First-principles data

| Formula | Symmetry | Functional | Volume [Å³/atom] | measured |
|---|---|---|---|---|
| IrPdLaGe2 | I-4m2, no. 119 | LAK | 20.0 | - |
| SnAu | P2_1/m, no. 11 | r2SCAN+rVV10 | 21.6 | SnAu (P63/mmc): volume 22.35 Å³/atom (diffraction) |